Relaxed structures from a DFT study of W on Mg's site in MgAl2O4 (Fd-3m)

They can include metastable forms and reference structures, such as a clean host or a free molecule. Learned potentials proposed many of the starting structures, and made any amorphous part.

A periodic cell (Al52Mg25O104W, charge -2, atomic moments summing to 3.4 μB), relaxed in r2SCAN:
182
Lattice="12.1271 4.0424 0 4.0424 0 12.1271 0 -12.1271 4.0424" pbc="T T T"
Mg 9.082 1.039 0.993
O 10.021 -2.156 1.928
O 1.901 -2.12 1.896
O 4.163 0.108 1.919
O 12.231 0.126 1.912
Al 2.017 -4.018 2.001
Al 8.105 -2.027 2.022
Al 6.067 -0.011 2.011
Al 12.112 2.051 2.007
O 3.93 -4.137 2.096
O 6.192 -1.914 2.125
O 7.99 -0.116 2.124
O 10.184 2.095 2.169
Mg 7.07 -5.064 3.004
Mg 2.996 -0.977 3.002
Mg 11.14 -1.02 3.042
O 6.105 -8.213 3.931
O 3.971 -5.884 3.91
O 10.254 -4.268 3.946
O 2.14 -4.108 3.91
O 8.006 -1.922 3.934
O 6.197 -0.118 3.925
O 12.012 2.137 3.937
Al 10.027 -6.184 3.999
Al 4.061 -4.016 4
Al 6.082 -2.021 4.024
Al 8.106 -0.007 4.034
Al 10.11 2.016 4.048
Al 7.973 -8.132 4.086
O 8.125 -6.21 4.146
Al 2.049 -5.989 4.068
O 5.97 -3.918 4.123
O 4.157 -2.116 4.109
O 4.152 -10.223 4.163
O 9.756 -8.174 4.236
O 2.093 -7.789 4.235
Al 12.271 -4.142 4.174
O 12.265 -2.127 4.173
O 1.903 0.121 4.159
O 10.011 0.104 4.159
O 8.192 1.901 4.157
W 0.864 -10.644 4.904
Mg 5.022 -7.049 5.043
Mg 9.155 -3.073 5.033
Mg 13.131 1.02 5.038
Mg 5.085 0.991 5.06
O 9.904 -6.233 5.945
O 4.164 -3.922 5.912
O 5.96 -2.131 5.918
O 8.206 0.11 5.939
O 5.954 -10.235 5.962
O 8.07 -7.979 6.013
O 1.962 -6.045 5.995
Al 6.069 -4.032 6.046
Al 4.029 -2.038 6.011
O 9.992 1.912 5.953
Al 14.13 4.028 6.046
Al 4.072 -10.093 6.096
Al 10.029 -8.125 6.077
Al 2.082 -7.995 6.123
Al 8.043 -6.083 6.063
O 12.326 -3.748 6.125
Al 12.171 -1.949 6.088
O 3.926 -0.136 6.116
Al 10.106 0.004 6.068
O 3.998 -8.156 6.24
O 11.943 -8.214 6.19
O 6.146 -5.929 6.176
O 7.975 -4.15 6.155
O 2.117 -1.919 6.151
O 10.23 -1.895 6.167
O 12.015 -0.068 6.187
O 2.249 -9.924 6.301
Mg 11.202 -5.117 6.917
Mg 7.128 -1.062 7.026
Mg 7.021 -9.117 7.125
Mg 3.079 -4.98 7.118
O 3.933 -1.968 7.886
O 3.986 -9.977 8.036
O 2.185 -8.152 8.048
O 10.18 -8.206 7.995
O 7.955 -5.937 7.979
O 6.177 -4.125 7.965
O 12.025 -1.839 8.017
Al 4.089 -0.058 7.982
O 10.208 -0.097 7.973
Al 2.043 -10.083 8.126
Al 4.068 -8.066 8.129
Al 12.111 -8.064 8.058
Al 6.061 -6.033 8.099
Al 8.116 -4.048 8.063
Al 10.136 -2.035 8.069
Al 12.12 0.035 8.107
O 6.018 0.091 8.069
Al 14.156 2.035 8.093
O 5.962 -7.941 8.233
O 12.241 -6.159 8.218
O 4.166 -6.138 8.228
O 10.04 -3.962 8.152
O 8.234 -2.151 8.178
O 14.038 0.143 8.221
O 12.231 1.933 8.203
Mg 9.081 -7.057 9.087
Mg 5.039 -3.007 9.09
Mg 13.132 -3.005 9.097
Mg 9.073 1.013 9.079
O 4.244 -0.1 9.762
O 12.22 -7.977 9.993
O 4.163 -7.947 10.033
O 14.037 -6.18 10.014
O 5.959 -6.143 10.017
O 8.228 -3.949 9.979
O 10.021 -2.15 9.983
Al 6.085 -0.053 10.03
O 12.238 0.138 10.014
O 14.048 1.962 10.021
Al 8.088 -10.097 10.098
Al 6.068 -8.059 10.124
Al 12.12 -6.066 10.099
Al 4.045 -6.042 10.13
Al 10.129 -4.058 10.076
Al 8.111 -2.04 10.1
Al 14.152 0.043 10.129
Al 12.122 2.041 10.121
O 6.184 -9.977 10.192
O 7.974 -8.178 10.22
O 10.21 -5.957 10.215
O 12.03 -4.152 10.221
O 3.932 -4.134 10.226
O 6.227 -1.961 10.18
O 14.259 -1.887 10.227
O 8 -0.14 10.184
O 10.185 2.122 10.199
Mg 3.03 -9.093 11.121
Mg 11.1 -9.093 11.114
Mg 7.082 -5.025 11.122
Mg 11.119 -1.008 11.112
Mg 15.206 3.226 11.167
O 6.191 -0.143 11.944
O 7.98 -9.99 11.99
O 6.16 -8.199 12.017
O 14.258 -8.214 11.979
O 11.995 -5.962 12.004
O 3.938 -5.942 12.04
O 10.22 -4.155 12.01
O 7.987 -1.924 12.008
O 14.254 -0.103 12.032
O 11.924 2.086 12.018
Al 6.07 -10.133 12.088
Al 8.062 -8.09 12.14
Al 10.089 -6.065 12.123
Al 4.035 -4.014 12.133
Al 12.136 -4.047 12.131
Al 6.051 -1.998 12.109
Al 14.155 -2.017 12.134
Al 8.053 -0.002 12.122
Al 10.058 1.993 12.11
O 4.155 -10.264 12.169
O 9.971 -7.978 12.236
O 8.179 -6.174 12.237
O 5.945 -3.914 12.227
O 14.045 -3.914 12.227
O 4.137 -2.116 12.225
O 12.244 -2.124 12.24
O 9.976 0.085 12.233
Mg 13.085 -7.131 13.093
Mg 9.11 -3.024 13.126
Mg 5.038 -7.103 13.177
O 5.954 -10.288 13.946
O 9.971 -6.184 14.029
O 12.233 -3.92 14.035
Al 4.009 -10.23 14.071
Al 10.052 -8.104 14.149
O 8.137 -7.997 14.051
Al 8.061 -6.069 14.147
O 14.139 -5.932 14.131
Al 14.175 -4.087 14.162
O 3.96 -8.309 14.283
O 11.958 -8.205 14.26
O 6.161 -5.924 14.252
Mg 6.918 -9.161 15.237
O 15.641 -6.933 15.641

A periodic cell (Al52Mg25O104W, charge -1, atomic moments summing to 2.6 μB), relaxed in r2SCAN:
182
Lattice="12.1271 4.0424 0 4.0424 0 12.1271 0 -12.1271 4.0424" pbc="T T T"
Mg 9.095 1.024 1.003
O 10.042 -2.171 1.947
O 1.91 -2.119 1.903
O 4.162 0.115 1.922
O 12.242 0.123 1.918
Al 2.028 -4.022 2.01
Al 8.119 -2.036 2.035
Al 6.079 -0.017 2.019
Al 12.122 2.041 2.012
O 3.939 -4.142 2.108
O 6.201 -1.921 2.133
O 8.002 -0.126 2.133
O 10.197 2.105 2.161
Mg 7.069 -5.065 3.014
Mg 3.019 -0.994 3.021
Mg 11.151 -1.018 3.05
O 11.703 -6.819 3.611
O 6.126 -8.216 3.939
O 3.971 -5.898 3.921
O 2.146 -4.114 3.919
O 8.017 -1.929 3.943
O 6.204 -0.122 3.93
O 12.023 2.142 3.934
Al 10.025 -6.189 4.006
O 10.307 -4.288 3.979
Al 4.069 -4.023 4.015
Al 6.092 -2.027 4.037
Al 8.115 -0.01 4.042
Al 7.995 -8.127 4.078
Al 2.055 -5.994 4.064
O 5.977 -3.924 4.137
O 4.169 -2.123 4.123
Al 10.118 2.017 4.051
O 4.161 -10.221 4.17
O 9.801 -8.125 4.205
O 2.076 -7.816 4.235
O 8.137 -6.202 4.153
Al 12.279 -4.121 4.182
O 12.273 -2.132 4.179
O 1.91 0.127 4.15
O 10.021 0.106 4.162
O 8.205 1.9 4.161
W 0.936 -10.678 4.97
Mg 5.043 -7.05 5.049
Mg 9.168 -3.078 5.04
Mg 13.138 1.021 5.045
Mg 5.086 0.994 5.056
O 9.937 -6.226 5.943
O 4.174 -3.926 5.926
O 5.97 -2.133 5.932
O 8.214 0.108 5.947
O 5.97 -10.234 5.968
O 8.109 -7.981 6.002
O 1.966 -6.052 5.998
Al 4.044 -2.039 6.025
O 10.004 1.913 5.958
Al 4.099 -10.088 6.091
Al 10.04 -8.12 6.077
Al 2.097 -7.949 6.135
Al 8.061 -6.077 6.071
Al 6.081 -4.035 6.057
O 12.329 -3.776 6.107
Al 12.167 -1.954 6.094
O 3.935 -0.133 6.126
Al 2.014 -0.017 6.05
Al 10.115 0.004 6.074
Al 8.097 2.024 6.062
O 3.993 -8.159 6.233
O 11.957 -8.207 6.174
O 6.163 -5.936 6.183
O 7.991 -4.153 6.164
O 2.13 -1.919 6.157
O 10.239 -1.9 6.175
O 12.025 -0.074 6.191
O 2.228 -9.919 6.274
Mg 11.183 -5.099 6.965
Mg 7.13 -1.055 7.041
Mg 7.05 -9.114 7.121
Mg 3.086 -4.983 7.124
O 3.942 -1.96 7.908
O 3.97 -9.985 8.014
O 2.186 -8.155 8.038
O 10.197 -8.201 7.993
O 7.973 -5.944 7.984
O 6.189 -4.133 7.974
O 12.035 -1.853 8.016
Al 4.084 -0.053 7.997
O 10.22 -0.102 7.98
Al 2.043 -10.078 8.145
Al 4.079 -8.068 8.13
Al 12.117 -8.067 8.069
Al 6.074 -6.041 8.103
Al 8.12 -4.048 8.076
Al 10.139 -2.031 8.083
Al 12.132 0.028 8.113
O 6.011 0.089 8.1
Al 14.163 2.03 8.1
O 5.971 -7.953 8.228
O 12.25 -6.157 8.22
O 4.174 -6.148 8.227
O 10.043 -3.957 8.171
O 8.237 -2.148 8.192
O 14.048 0.137 8.228
O 12.243 1.927 8.211
Mg 9.093 -7.063 9.1
Mg 5.05 -3.02 9.097
Mg 13.14 -3.007 9.11
Mg 9.088 1.009 9.088
O 4.215 -0.051 9.799
O 4.171 -7.959 10.028
O 12.233 -7.977 9.995
O 5.969 -6.156 10.018
O 14.046 -6.18 10.018
O 8.23 -3.945 9.993
O 10.027 -2.146 9.998
Al 6.088 -0.048 10.037
O 12.249 0.129 10.023
O 14.059 1.952 10.028
Al 6.078 -8.068 10.127
Al 4.057 -6.052 10.134
Al 12.127 -6.067 10.112
Al 10.135 -4.054 10.095
Al 8.114 -2.037 10.108
Al 14.162 0.031 10.136
Al 12.134 2.033 10.126
O 6.19 -9.985 10.199
O 7.982 -8.186 10.225
O 10.221 -5.957 10.224
O 12.043 -4.154 10.234
O 3.943 -4.145 10.234
O 6.219 -1.949 10.191
O 14.273 -1.9 10.239
O 8 -0.132 10.199
O 10.199 2.118 10.211
Mg 3.04 -9.095 11.121
Mg 11.114 -9.095 11.122
Mg 7.089 -5.035 11.127
Mg 11.135 -1.016 11.127
Mg 15.209 3.187 11.165
O 7.986 -9.996 12.002
O 6.169 -8.204 12.025
O 14.267 -8.212 11.985
O 3.952 -5.955 12.049
O 12.01 -5.965 12.018
O 10.233 -4.157 12.025
O 7.986 -1.916 12.019
O 6.177 -0.135 11.954
O 14.268 -0.115 12.042
O 11.953 2.091 12.027
Al 6.08 -10.13 12.098
Al 8.074 -8.092 12.143
Al 10.1 -6.069 12.133
Al 12.151 -4.054 12.146
Al 4.048 -4.026 12.14
Al 6.058 -2.009 12.116
Al 14.172 -2.029 12.148
Al 8.07 -0.003 12.125
Al 10.08 1.992 12.117
O 4.164 -10.256 12.177
O 9.983 -7.982 12.243
O 8.19 -6.178 12.244
O 5.956 -3.918 12.234
O 4.147 -2.119 12.232
O 9.989 0.085 12.243
O 14.07 -3.932 12.254
O 12.263 -2.138 12.256
Mg 13.1 -7.132 13.104
Mg 9.113 -3.026 13.133
Mg 5.048 -7.114 13.19
O 5.954 -10.282 13.972
O 9.981 -6.189 14.039
Al 4.017 -10.235 14.062
O 8.154 -7.998 14.055
O 12.26 -3.937 14.06
Al 10.068 -8.106 14.154
Al 8.073 -6.07 14.152
O 14.18 -5.962 14.169
Al 14.193 -4.095 14.18
O 3.994 -8.331 14.335
O 11.973 -8.205 14.267
O 6.17 -5.932 14.26
Mg 6.966 -9.147 15.218

A periodic cell (Al52Mg25O104W, charge +1, atomic moments summing to 2.7 μB), relaxed in r2SCAN:
182
Lattice="12.1271 4.0424 0 4.0424 0 12.1271 0 -12.1271 4.0424" pbc="T T T"
Mg 9.098 1.011 1.01
O 1.919 -2.133 1.897
O 10.001 -2.132 1.913
O 4.139 0.125 1.898
O 12.24 0.115 1.903
Al 2.021 -4.044 2.024
Al 8.087 -2.021 2.023
Al 6.086 -0.006 2.028
Al 12.128 2.024 2.017
O 3.93 -4.153 2.13
O 6.171 -1.908 2.129
O 7.985 -0.113 2.133
O 10.216 2.134 2.125
Mg 7.055 -5.047 3.022
Mg 3.029 -1.014 3.037
Mg 11.108 -0.988 3.022
O 6.175 -8.198 3.938
O 3.928 -5.945 3.937
O 11.947 -5.939 3.919
O 2.13 -4.139 3.932
O 10.22 -4.146 3.927
O 7.974 -1.909 3.931
O 6.173 -0.107 3.928
O 12.021 2.134 3.931
Al 8.079 -8.086 4.04
Al 10.033 -6.054 4.036
Al 2.024 -6.032 4.041
Al 4.045 -4.035 4.041
Al 12.114 -3.957 4.026
Al 6.064 -2.02 4.042
Al 8.091 0.004 4.043
Al 10.11 2.027 4.041
O 9.992 -7.96 4.143
O 8.17 -6.166 4.148
O 4.153 -2.126 4.149
O 4.19 -10.222 4.16
O 1.903 -7.935 4.161
O 5.952 -3.928 4.151
O 12.229 -2.097 4.158
O 1.916 0.122 4.157
O 9.999 0.117 4.154
O 8.2 1.914 4.151
W 1.198 -10.928 4.864
Mg 5.058 -7.064 5.045
Mg 9.09 -3.026 5.053
Mg 5.055 1.008 5.052
Mg 13.133 1.017 5.057
O 8.196 -7.966 5.948
O 9.99 -6.161 5.942
O 12.247 -3.943 5.941
O 5.953 -2.129 5.95
O 8.196 0.114 5.95
O 5.985 -10.219 5.961
O 1.905 -6.141 5.962
O 4.153 -3.926 5.952
O 9.998 1.916 5.953
Al 4.123 -10.088 6.076
Al 10.104 -8.08 6.061
Al 2.035 -8.002 6.077
Al 8.076 -6.059 6.07
Al 6.063 -4.038 6.062
Al 4.042 -2.021 6.06
Al 12.117 -1.997 6.073
Al 10.105 0.008 6.064
Al 14.142 4.035 6.07
O 2.141 -9.982 6.243
O 3.929 -8.194 6.166
O 12.006 -8.201 6.183
O 6.17 -5.95 6.173
O 7.974 -4.148 6.173
O 2.131 -1.91 6.176
O 10.216 -1.911 6.173
O 3.927 -0.109 6.166
O 12.014 -0.101 6.179
Mg 7.095 -9.084 7.081
Mg 3.039 -5.031 7.082
Mg 11.107 -5.049 7.082
Mg 7.084 -1.018 7.055
O 3.934 -9.99 7.97
O 2.133 -8.189 7.972
O 10.213 -8.188 7.974
O 7.974 -5.952 7.976
O 6.173 -4.149 7.973
O 3.933 -1.907 7.976
O 12.016 -1.911 7.974
O 10.214 -0.109 7.975
Al 4.05 -8.074 8.09
Al 12.125 -8.081 8.086
Al 6.063 -6.058 8.082
Al 8.082 -4.041 8.084
Al 10.104 -2.018 8.086
Al 4.035 -0.007 8.065
Al 12.126 0.007 8.087
Al 14.145 2.021 8.086
Al 2.023 -10.099 8.156
O 5.953 -7.972 8.187
O 4.15 -6.171 8.19
O 12.243 -6.163 8.201
O 9.993 -3.928 8.198
O 8.193 -2.127 8.196
O 5.95 0.104 8.162
O 14.037 0.115 8.197
O 12.236 1.917 8.195
Mg 9.093 -7.074 9.097
Mg 5.051 -3.034 9.091
Mg 13.133 -3.027 9.1
Mg 9.102 1.021 9.087
O 4.151 -7.972 9.989
O 12.236 -7.971 9.998
O 5.95 -6.174 9.99
O 14.035 -6.171 10.018
O 8.191 -3.931 9.998
O 9.996 -2.128 9.999
Al 6.081 -0.01 10.024
O 4.166 0.124 10.008
O 12.239 0.113 9.994
O 14.04 1.914 9.995
Al 8.091 -10.101 10.099
Al 6.067 -8.08 10.099
Al 4.041 -6.06 10.104
Al 12.113 -6.064 10.116
Al 10.104 -4.043 10.109
Al 8.093 -2.029 10.098
Al 14.148 0.002 10.105
Al 12.131 2.026 10.101
O 6.174 -9.992 10.202
O 7.973 -8.192 10.216
O 10.209 -5.953 10.219
O 3.933 -4.152 10.214
O 12.016 -4.152 10.219
O 6.178 -1.905 10.21
O 14.257 -1.911 10.215
O 7.974 -0.101 10.217
O 10.221 2.128 10.219
Mg 3.029 -9.078 11.112
Mg 11.113 -9.091 11.118
Mg 7.081 -5.07 11.109
Mg 11.136 -1.019 11.11
Mg 15.152 3.028 11.116
O 7.971 -9.999 12.009
O 6.166 -8.196 12.009
O 14.259 -8.194 12.022
O 3.93 -5.957 12.015
O 12.01 -5.954 12.023
O 10.211 -4.154 12.02
O 7.979 -1.906 12.012
O 6.185 -0.177 12.003
O 14.257 -0.111 12.017
O 12.027 2.134 12.015
Al 6.069 -10.101 12.096
Al 8.079 -8.089 12.132
Al 10.097 -6.067 12.132
Al 4.034 -4.05 12.124
Al 12.122 -4.043 12.129
Al 6.069 -2.091 12.118
Al 14.147 -2.021 12.126
Al 8.166 -0.011 12.111
Al 10.134 2.025 12.122
O 4.147 -10.22 12.207
O 9.988 -7.979 12.243
O 8.187 -6.181 12.244
O 5.957 -3.955 12.231
O 14.039 -3.933 12.24
O 4.163 -2.135 12.226
O 12.24 -2.135 12.24
O 10.027 0.104 12.242
Mg 5.062 -7.067 13.131
Mg 13.129 -7.076 13.136
Mg 9.095 -3.036 13.141
O 5.947 -10.222 14
O 9.985 -6.18 14.043
O 12.235 -3.933 14.041
Al 4.031 -10.089 14.068
O 8.178 -7.988 14.051
Al 14.139 -4.034 14.141
Al 10.096 -8.089 14.151
Al 8.078 -6.071 14.153
O 3.94 -8.195 14.26
O 12.013 -8.191 14.261
O 6.166 -5.948 14.263
O 14.262 -5.948 14.252
Mg 7.045 -9.122 15.188

A periodic cell (Al52Mg25O104W, charge +3, atomic moments summing to 0.9 μB), relaxed in r2SCAN with forces of up to 0.13 eV/Å left:
182
Lattice="12.1271 4.0424 0 4.0424 0 12.1271 0 -12.1271 4.0424" pbc="T T T"
Mg 9.107 1.003 1.004
O 10.014 -2.157 1.925
O 1.905 -2.135 1.897
O 4.136 0.117 1.902
O 12.245 0.066 1.903
Al 2.039 -4.079 2.027
Al 8.097 -2.034 2.031
Al 6.104 -0.018 2.033
Al 12.13 1.9 2.02
O 3.932 -4.157 2.131
O 6.18 -1.913 2.13
O 8 -0.116 2.132
O 10.257 2.157 2.107
Mg 7.051 -5.05 3.03
Mg 11.103 -1.014 3.033
Mg 3.053 -1.042 3.052
O 6.161 -8.206 3.937
O 3.929 -5.955 3.938
O 2.134 -4.14 3.927
O 7.987 -1.911 3.935
O 6.182 -0.104 3.925
O 12.045 2.156 3.895
Al 8.059 -8.09 4.033
Al 2.037 -6.032 4.041
O 12.089 -5.978 4.003
O 10.254 -4.181 3.96
Al 4.055 -4.041 4.048
Al 12.127 -3.926 4.047
Al 6.076 -2.025 4.049
Al 8.1 0.002 4.039
Al 10.115 2.019 4.042
Al 10.008 -6.055 4.053
O 1.901 0.121 4.132
O 10.016 0.127 4.145
O 8.221 1.924 4.134
O 4.133 -10.236 4.163
O 1.902 -7.98 4.17
O 10.023 -7.96 4.164
O 8.17 -6.175 4.162
O 5.958 -3.932 4.158
O 4.165 -2.134 4.157
O 12.243 -2.095 4.165
Mg 5.05 1.006 5.039
W 1.013 -11.121 5.051
Mg 5.05 -7.072 5.054
Mg 9.094 -3.031 5.061
Mg 13.143 1.012 5.061
O 5.981 -10.226 5.948
O 8.174 -7.971 5.949
O 10.019 -6.185 5.949
O 8.208 0.124 5.94
O 10.013 1.931 5.938
O 1.907 -6.135 5.958
O 4.155 -3.928 5.956
O 12.244 -3.934 5.952
O 5.96 -2.128 5.954
Al 4.143 -10.105 6.058
O 2.06 -10.025 6.107
O 12.09 -8.172 6.106
Al 10.011 -8.092 6.059
Al 2.02 -7.968 6.071
Al 8.055 -6.051 6.082
Al 6.061 -4.037 6.068
Al 4.052 -2.027 6.064
Al 12.112 -1.982 6.085
Al 10.109 0.013 6.068
Al 14.156 4.03 6.094
O 3.896 -8.228 6.15
O 6.164 -5.954 6.178
O 7.981 -4.155 6.182
O 2.132 -1.904 6.176
O 10.213 -1.906 6.176
O 3.927 -0.107 6.163
O 12.014 -0.093 6.182
Mg 7.092 -1.009 7.046
Mg 7.078 -9.099 7.083
Mg 3.041 -5.025 7.085
Mg 11.088 -5.019 7.107
O 3.887 -10.022 7.928
O 2.106 -8.227 7.942
O 10.263 -8.176 7.93
O 7.976 -5.961 7.978
O 6.171 -4.157 7.981
O 3.937 -1.905 7.979
O 12.011 -1.91 7.98
O 10.209 -0.103 7.98
Al 4.039 -8.087 8.078
Al 6.054 -6.069 8.082
Al 8.073 -4.037 8.098
Al 10.095 -2.006 8.097
Al 4.038 -0.012 8.06
Al 12.125 0.007 8.097
Al 14.147 2.012 8.091
Al 2.013 -10.101 8.185
Al 12.134 -8.095 8.186
O 5.934 -7.991 8.173
O 4.135 -6.192 8.179
O 12.243 -6.187 8.178
O 9.979 -3.914 8.216
O 8.178 -2.114 8.214
O 5.955 0.111 8.166
O 14.037 0.109 8.2
O 12.24 1.912 8.204
Mg 9.104 -7.079 9.093
Mg 5.051 -3.038 9.095
Mg 13.132 -3.031 9.096
Mg 9.091 1.01 9.104
O 4.139 -7.999 9.971
O 12.241 -7.976 10.024
O 5.94 -6.195 9.981
O 14.031 -6.18 10.022
O 8.179 -3.923 10.014
O 9.98 -2.117 10.018
Al 6.063 -0.01 10.005
O 4.168 0.122 10.02
O 12.24 0.105 10.004
O 14.039 1.898 9.998
Al 8.095 -10.1 10.094
Al 6.062 -8.094 10.091
Al 4.034 -6.082 10.095
Al 12.111 -6.055 10.14
Al 10.1 -4.036 10.123
Al 8.084 -2.026 10.111
Al 14.146 -0.015 10.105
Al 12.132 2.013 10.104
O 6.177 -10 10.191
O 7.976 -8.197 10.204
O 10.218 -5.955 10.216
O 3.936 -4.166 10.215
O 12.021 -4.156 10.219
O 14.257 -1.928 10.218
O 10.217 2.125 10.224
O 6.152 -1.886 10.251
O 7.933 -0.092 10.263
Mg 3.033 -9.088 11.117
Mg 11.113 -9.104 11.144
Mg 7.077 -5.096 11.098
Mg 11.149 -1.031 11.122
Mg 15.143 3.002 11.098
O 7.976 -10.002 12.012
O 6.17 -8.207 12.01
O 14.268 -8.192 12.034
O 3.932 -5.987 12.012
O 12.019 -5.957 12.033
O 10.218 -4.154 12.024
O 7.941 -1.888 12.042
O 14.267 -0.126 12.024
O 12.033 2.137 12.022
Al 6.082 -10.1 12.089
Al 8.09 -8.085 12.118
Al 10.102 -6.067 12.135
Al 4.034 -4.093 12.11
Al 12.129 -4.052 12.141
Al 6.068 -2.148 12.121
Al 14.153 -2.042 12.13
O 6.106 -0.089 12.087
Al 8.19 -0.016 12.134
Al 10.134 2.022 12.115
O 4.163 -10.221 12.214
O 9.997 -7.977 12.239
O 8.195 -6.18 12.237
O 5.954 -3.982 12.236
O 4.165 -2.139 12.243
O 10.029 0.105 12.243
O 14.051 -3.958 12.26
O 12.252 -2.151 12.253
Mg 5.063 -7.085 13.136
Mg 9.099 -3.039 13.143
Mg 13.141 -7.074 13.152
O 8.199 -7.976 14.03
O 9.995 -6.179 14.042
O 5.95 -10.231 14.059
Al 4.054 -10.1 14.052
Al 10.105 -8.086 14.142
Al 8.094 -6.07 14.146
O 12.255 -3.953 14.06
Al 14.152 -4.047 14.155
O 3.959 -8.226 14.299
O 12.021 -8.194 14.27
O 6.176 -5.971 14.27
O 14.307 -5.977 14.308
Mg 7.096 -9.07 15.142

A periodic cell (Al52Mg25O104W, charge +4), relaxed in r2SCAN with forces of up to 0.20 eV/Å left:
182
Lattice="12.1271 4.0424 0 4.0424 0 12.1271 0 -12.1271 4.0424" pbc="T T T"
Mg 9.17 1.029 0.985
O 3.395 0.283 1.731
O 1.892 -2.136 1.867
O 12.249 0.061 1.9
Al 2.044 -4.085 2.014
O 10.053 -2.198 1.957
Al 6.307 -0.014 2.02
Al 12.14 1.881 2.006
O 3.933 -4.149 2.12
Al 8.152 -2.071 2.051
O 6.193 -1.877 2.118
O 8.1 -0.119 2.13
O 10.294 2.192 2.1
Mg 7.037 -5.06 3.035
Mg 11.119 -1.013 3.038
Mg 2.962 -1.083 3.105
O 3.93 -5.934 3.937
O 2.134 -4.121 3.915
O 8.006 -1.908 3.936
O 6.194 -0.091 3.881
O 12.065 2.186 3.879
O 6.139 -8.221 3.963
Al 8.032 -8.113 4.049
Al 2.044 -6.016 4.045
O 10.318 -4.254 3.997
Al 4.057 -4.03 4.034
Al 6.081 -2.019 4.043
Al 10.132 2.03 4.043
O 4.107 -10.211 4.136
Al 9.967 -6.095 4.072
O 5.96 -3.916 4.145
Al 12.17 -3.919 4.081
O 4.175 -2.112 4.134
Al 8.151 0.001 4.059
O 10.048 0.139 4.147
O 8.237 1.923 4.108
O 0.273 -10.229 4.159
O 1.921 -7.955 4.19
O 10.009 -7.979 4.182
O 8.15 -6.193 4.165
O 12.251 -2.09 4.166
O 1.878 0.145 4.156
Mg 5.054 1.006 5.031
Mg 5.036 -7.052 5.054
Mg 9.124 -3.05 5.061
Mg 13.136 1.013 5.064
W 1.325 -11.254 5.185
O 4.156 -3.913 5.94
O 5.961 -2.116 5.936
O 8.222 0.13 5.931
O 10.023 1.944 5.929
O 5.887 -10.311 5.979
O 8.148 -7.987 5.96
O 10.012 -6.202 5.95
O 1.911 -6.105 5.964
O 12.241 -3.898 5.967
Al 4.064 -10.054 6.061
Al 9.978 -8.084 6.069
O 12.198 -8.115 6.093
Al 2.008 -7.927 6.102
Al 8.038 -6.053 6.087
Al 6.065 -4.028 6.062
Al 4.046 -2.02 6.056
Al 12.113 -1.966 6.091
O 3.92 -0.104 6.15
Al 10.125 0.022 6.077
Al 14.147 4.032 6.111
O 1.982 -9.875 6.181
O 3.893 -8.205 6.163
O 6.16 -5.946 6.172
O 7.987 -4.16 6.167
O 2.124 -1.902 6.174
O 10.218 -1.896 6.169
O 12.019 -0.083 6.192
Mg 7.115 -1.023 7.029
Mg 7.041 -9.123 7.084
Mg 3.047 -5.002 7.093
Mg 11.102 -5.028 7.097
O 3.867 -10.027 7.927
O 10.278 -8.161 7.921
O 2.115 -8.194 7.982
O 7.976 -5.963 7.971
O 6.181 -4.151 7.969
O 3.934 -1.916 7.964
O 12.011 -1.902 7.987
O 10.211 -0.103 7.981
Al 4.038 -0.023 8.037
Al 4.039 -8.067 8.091
Al 6.051 -6.06 8.079
Al 8.086 -4.043 8.09
Al 10.104 -2.012 8.095
Al 12.123 0.006 8.114
O 5.961 0.1 8.119
Al 14.147 2.011 8.107
Al 2.002 -10.065 8.236
Al 12.124 -8.069 8.232
O 5.928 -7.987 8.162
O 4.137 -6.178 8.183
O 12.234 -6.17 8.219
O 9.994 -3.922 8.218
O 8.195 -2.125 8.203
O 14.033 0.112 8.22
O 12.238 1.908 8.231
Mg 9.111 -7.063 9.098
Mg 5.039 -3.057 9.077
Mg 13.117 -3.016 9.12
Mg 9.09 1.017 9.081
Al 6.066 -0.035 9.942
O 4.147 -7.997 9.971
O 5.945 -6.193 9.974
O 8.189 -3.928 10.013
O 9.983 -2.12 10.028
O 4.17 0.099 9.96
O 12.231 0.097 10.033
O 14.033 1.898 10.028
Al 8.105 -10.087 10.08
Al 6.069 -8.088 10.082
O 12.232 -7.974 10.053
O 14.027 -6.177 10.054
Al 4.038 -6.085 10.099
Al 10.107 -4.04 10.131
Al 8.09 -2.041 10.09
Al 14.147 -0.019 10.122
Al 12.127 2.002 10.128
O 6.188 -9.996 10.168
O 7.983 -8.189 10.196
O 10.222 -5.954 10.239
Al 12.109 -6.05 10.171
O 3.938 -4.176 10.22
O 6.168 -1.92 10.207
O 14.26 -1.935 10.238
O 7.944 -0.105 10.222
O 10.204 2.104 10.241
O 12.027 -4.155 10.253
Mg 3.042 -9.078 11.117
Mg 7.087 -5.106 11.091
Mg 15.163 3.021 11.095
Mg 11.112 -9.111 11.167
Mg 11.137 -1.042 11.152
O 6.025 -0.122 11.889
O 7.982 -10.001 11.989
O 6.172 -8.211 11.998
O 14.264 -8.197 12.038
O 3.943 -6.002 12.021
O 10.225 -4.151 12.046
O 7.916 -1.872 12.043
O 14.282 -0.147 12.038
Al 6.092 -10.106 12.061
Al 8.09 -8.085 12.115
O 12.022 -5.961 12.064
Al 4.041 -4.109 12.107
Al 6.053 -2.177 12.075
Al 14.171 -2.06 12.143
Al 8.116 -0.007 12.069
O 11.987 2.108 12.067
O 4.169 -10.226 12.19
O 8.198 -6.182 12.243
Al 10.101 -6.068 12.153
Al 12.136 -4.063 12.168
O 5.957 -3.996 12.226
O 4.16 -2.154 12.231
O 9.995 -7.981 12.253
O 14.067 -3.981 12.293
O 12.267 -2.158 12.286
O 9.94 0.07 12.322
Mg 5.069 -7.105 13.146
Mg 9.097 -3.024 13.137
Mg 13.145 -7.093 13.176
O 5.971 -10.25 14.009
Al 4.093 -10.144 14.019
O 8.192 -7.977 14.029
Al 10.09 -8.095 14.15
O 9.987 -6.191 14.057
Al 8.089 -6.071 14.147
O 12.286 -3.975 14.1
Al 14.191 -4.086 14.177
O 4.006 -8.292 14.349
O 12.008 -8.209 14.297
O 6.172 -5.97 14.271
O 14.362 -6.028 14.359
Mg 7.056 -9.05 15.113
Al 10.084 -10.102 16.153
